Computed values

Calculations on Sn4Cu4Ce3 (Immm) with r2SCAN yield an average atomic basin volume of cerium from Bader analysis of 22.2 Å³, an average atomic basin volume of copper from Bader analysis of 16.8 Å³ and an average atomic basin volume of tin from Bader analysis of 27.4 Å³.
With r2SCAN, we obtain for SrScPt2Zn2 (P-3m1) a modulus of rigidity (G) of 22.0 GPa, a Young's modulus (Y) of 60.5 GPa, a Poisson's ratio of 0.37, a mass density of 8.81 g/cm^3, a bulk modulus under hydrostatic loading of 74.4 GPa and a universal elastic anisotropy (A_U) of 0.73.
Calculations on UHTeI (R3m) with HSE06 yield a computed bandgap of 1.72 eV.
Calculations on AsSeCl (P21/c) with r2SCAN yield a r2SCAN E_g w/o SOC of 1.46 eV.
Calculations on corkite (PbFe3PO14SH6) with r²SCAN+U yield a bulk elastic modulus of 73 GPa.
Calculations on Sn2Co2La2C (C2/m) with r2SCAN yield a lanthanum 5d occupation number per atom of 2.1, a barycentre of the filled part of the La 5d band referenced to the Fermi energy of -2.45 eV, a lanthanum 4f occupation number per atom of 0.2, a barycentre of the filled part of the La 4f band referenced to the Fermi energy of -1.78 eV, a cobalt 3d occupation number per atom of 7.9 and a barycentre of the filled part of the Co 3d band referenced to the Fermi energy of -1.82 eV.
Calculations on Ga7Ag5Ba (Imm2) with r2SCAN yield a hyperbolic bandwidth of 0.00 eV and an absorptive part ε_2 of the interband dielectric function averaged from 800 to 2500 nm of 63.
With r2SCAN, we obtain for Zn3Pd4La2Ge (P-4m2) a L* value of 80, a CIE a* of -2, a CIELAB b* (+ yellow, − blue) of 13 and a CIE 1976 a,b chroma of 13.
With r²SCAN+U, we obtain for MgNb2V2O8 (C2) a hole effective mass m_h* at 14° to the [101] axis of 4.8 m₀ and a m*_h (∥ [10−1]) of 13 m₀.
With r2SCAN, we obtain for CuScB4 (Pbam) a partial DOS of Sc 3d states at E_F per eV and Sc atom of 0.41, a partial DOS of Cu 3d states at E_F per eV and Cu atom of 0.34 and a partial DOS of B 2p states at E_F per eV and B atom of 0.25.
With r²SCAN+U+rVV10 shifted to the HSE06 gap, we obtain for VRb3Br7 (Cm) a computed optical absorption onset relative to E_g of 0.00 eV, an optical absorption edge at 10 μm⁻¹ (direct transitions only) of 1.68 eV, an α at 589 nm (direct transitions only) of 6.9 per μm and a theoretical maximum power conversion efficiency of a 0.5 μm thick solar cell from direct absorption of 31.2 %.
Calculations on MoVFeO7 (P-1) with HSE06 yield a max. abs. magnetic moment per Fe atom (within atomic spheres) of 4.05 μB. Experiment gives it an ordered moment of 4 μB (for Fe, at 4 K, by neutron diffraction).